Compound & Symmetry & Case & lab value & Method & V/N [A^3/atom] \\
\hline
Zr2N2S & P63/mmc & - & volume 14.47 Å³/atom (diffraction) & HSE06 & 14 \\
Co₄Si₃P & R3, rhombohedral & - & - & r²SCAN & 11 \\
Ca₆Au₂Si₉ & Fmmm, orthorhombic & - & - & r²SCAN & 22 \\
Zr₂ZnN & C2/m, monoclinic & - & - & LDA & 15 \\
wurtzite AlN & - & - & volume 10.43 Å³/atom (diffraction) & r²SCAN & 10 \\
Sr₂O(O₂) & I4₁/amd, tetragonal & - & - & HSE06 & 15 \\
NaO₂ & Pnnm, orthorhombic & - & volume 13.53 Å³/atom (diffraction) & r2SCAN+rVV10 & 13 \\
KGaAs₄ & Pnma, orthorhombic & - & - & r²SCAN & 26 \\
VO₂(IO₃) & P2, monoclinic & - & - & r2SCAN+D4 & 14 \\
Sc₂CoGa & Fm3̄m, cubic & spin polarisation off & - & r²SCAN & 17 \\
ThAgPO & R3̄m, rhombohedral & - & - & r²SCAN & 19 \\
Ta₄C₃N & Pm3̄m, cubic & - & - & r²SCAN & 11 \\
LiTaO₃ & Pnna, orthorhombic & - & LiTaO3 (R3c): volume 10.57 Å³/atom (293 K, diffraction) & r²SCAN & 11 \\
Bi₅CuMo₄O₂₀ & C2/c, monoclinic & - & - & r²SCAN & 15 \\
Li₂ZnGe₅ & I4̄2d, tetragonal & - & - & r2SCAN+rVV10 & 19 \\
Zr19TiSnSb12N3 & P312 & - & - & PBEsol & 20 \\